Crystal  Space group  Case  Functional  Remark  V/N [A^3/atom]  experiment
ordered In$_{0.8}$Ga$_{0.2}$As  Imm2  under uniaxial strain of -1% in the [100] direction  r2SCAN  -  27  -
Pd$_3$Cu$_5$  Cmmm  under uniaxial strain of +1.6% in the [001] direction  r2SCAN  -  13  -
Zr$_3$Ti$_6$CN$_2$  C2/m  -  TM  -  15  -
ZrNiSi  Pnma  -  r2SCAN  -  15  -
W$_2$MoPt  P4/mmm  -  PET-MAD-S 1.6 (machine-learned potential)  -  16  -
Sc3As2  R-3m  -  r²SCAN+D3(BJ)+SOC  -  22  Sc3As2 (Pnma): volume 20.49 Å³/atom (diffraction)
TaNbSi$_3$C$_5$  P3m1  under 3 GPa  PET-OMat-S (machine-learned potential)  -  12  -
ZrOSe  P4/nmm  -  PET-MAD-S 1.6 (machine-learned potential)  -  15  -
ordered Cu$_2$Sn$_{0.5}$Si$_{0.5}$S$_3$  Cm  -  PET-OMat-S (machine-learned potential)  -  19  -
CsVOCl4  C2  -  PET-OMAD-S (machine-learned potential)  -  27  -
SrPd$_5$  P6/mmm  -  LDA  -  18  volume 18.37 Å³/atom (diffraction)
KB$_3$S$_5$  P1  under uniaxial strain of +2.4% in the [010] direction  r2SCAN  -  21  -
TiMoSi$_2$C$_4$  P3m1  -  HSE06  -  12  -
Ca$_2$C$_3$  C2/m  -  PBEsol  -  14  -
BaSr2Pb3Se6  C2/m  -  r2SCAN  -  31  -
Sc2Ga2AlN5  R3m  -  PBEsol  -  12  -
hexagonal Y$_2$O$_3$  P$\bar{3}$m1  -  r2SCAN  -  14  Y2O3 (Ia-3): volume 15.07 Å³/atom (298 K, diffraction)
Ti$_2$MnIn  Cmmm  -  HSE06  -  16  -
Ga$_2$B$_3$P$_5$  Imm2  -  PET-OMAD-S (machine-learned potential)  -  14  -
Rh$_7$Sn  Fm$\bar{3}$m  -  LAK  -  15  -
CoPt2Pd  P4/mmm  -  HSE06  -  15  -
RbScMgBr6  P312  -  r2SCAN  -  35  -
Ba₂LaRuO₆  P1̄  external pressure of 4 GPa  r2SCAN  not the ground state  15  Ba2LaRuO6 (P-1) at ambient pressure: volume 15.59 Å³/atom (diffraction)
Ba$_2$ScO$_3$  Immm  under uniaxial strain of -0.75% in the [001] direction  MACE-MPA-0 (machine-learned potential)  -  19  -